CTe2 (space group P42/mnm) by DD-RSH-CAM -> calculated smallest direct gap 2.428 eV
orthorhombic MoP<sub>2</sub> (space group Cmc2<sub>1</sub>, no. 36), at a pressure of 3 GPa by PET-OMat-S (machine-learned potential) -> volume 14.5 Å³ per atom
monoclinic NbMoS<sub>4</sub> (space group P2/m, no. 10) by rev-vdW-DF2 -> formation energy -0.97 eV per atom
hexagonal Ta<sub>2</sub>N (space group P-31m, no. 162), -2.4% strain applied along the [1-100] axis by r²SCAN -> mean transverse strain 0.741 %
tetragonal NaBaCdP (space group P4/nmm, no. 129) by PET-OMat-S (machine-learned potential) -> volume 30.0 Å³ per atom
AgSc4AlSe8 (space group P-42m), -2.4% uniaxial strain along [100] by HSE -> volume 29.3 Å³ per atom
tetragonal Ge<sub>7</sub>Si (space group P-4m2, no. 115), +2% strain applied along the [100] axis by r²SCAN -> calculated smallest direct gap 0.519 eV
C6H6Al2F2O4 (space group P-1) by DFT-LDA -> electron effective mass 1.25 electron masses
triclinic C<sub>10</sub>H<sub>6</sub>Se<sub>2</sub> (space group P-1, no. 2), (001) plane strained biaxially by +1% by HSE06+D3 -> volume 12.4 Å³ per atom; vs measured: unstrained C10H6Se2 (P-1): volume 12.25 Å³/atom (298 K, diffraction)
cubic ScNbMnFe (space group P-43m, no. 215) by GGA-PBEsol -> formation energy -0.11 eV per atom
trigonal ScBiO<sub>3</sub> (space group P-3m1, no. 164) by HSE06+BSE -> refractive index at 589 nm with excitons 2.696
hexagonal La<sub>3</sub>TiSb<sub>5</sub> (space group P6<sub>3</sub>/mcm, no. 193) by GGA-PBEsol (remark: doubtful) -> density of states within about 0.4 eV of the Fermi level 0.455 states/eV per atom